DFT results

orthorhombic Cs2AuCl in #63 (+2.4% biaxial strain in the (001) plane) was studied in PET-OMat-S+D3(BJ) (machine-learned potential), where its V/N equals 42.4 Å³ per atom. Within PET-OMat-S (machine-learned potential), zinc-blende AlN (-0.75% uniaxial strain along [111]) is found to have a V/N of 10.6 Å³ per atom. As measured, unstrained AlN (P63mc) has a volume of 10.43 Å³/atom (diffraction). trigonal AlPSiS in #156 was studied in r2SCAN+D3(BJ), where its V/N equals 21.1 Å³ per atom. monoclinic N in #15 was studied in r2SCAN+D3(BJ), where its V/N equals 19.9 Å³ per atom. orthorhombic YSc2InN4 in #25 (+2% biaxial strain in the (010) plane) was studied in r2SCAN meta-GGA, where its V/N equals 12.9 Å³ per atom. Within optB88-vdW, orthorhombic InS in #58 is found to have a V/N of 24.6 Å³ per atom. As measured, it has a volume of 23.29 Å³/atom (diffraction). hexagonal YIrP in #189 was studied in DFT (PBEsol), where its V/N equals 16.6 Å³ per atom. Within MACE-MPA-0 (machine-learned potential), monoclinic TiWGe2Si2 in #5 is found to have a V/N of 14.6 Å³ per atom. Within r2SCAN meta-GGA, RuCu in Amm2 is found to have a V/N of 12.6 Å³ per atom. Ti4ZnCoN2 in Amm2 (-2.4% biaxial strain in the (010) plane) was studied in DFT (PBEsol), where its V/N equals 11.3 Å³ per atom. Within vdW-DF2, orthorhombic AlInN2 in #31 is found to have a V/N of 14.0 Å³ per atom. tetragonal Ba4Sb2O in #107 was studied in DFT-LDA, where its V/N equals 34.2 Å³ per atom. Experiment gives Ba4Sb2O (I4/mmm) a volume of 33.55 Å³/atom (diffraction). Within r2SCAN+SOC, monoclinic W3Mo5 in #5 is found to have a V/N of 15.7 Å³ per atom. monoclinic InGa5Te3Se3 in #8 (-1% uniaxial strain along [010]) was studied in HSE06+D3(BJ), where its V/N equals 26.7 Å³ per atom. tetragonal TaNbCo2Si2 in #115 was studied in DFT (PBEsol), where its V/N equals 14.4 Å³ per atom. Lu2InSn3O6 in C2/m (-2% biaxial strain in the (010) plane) was studied in DFT (PBEsol), where its V/N equals 15.9 Å³ per atom.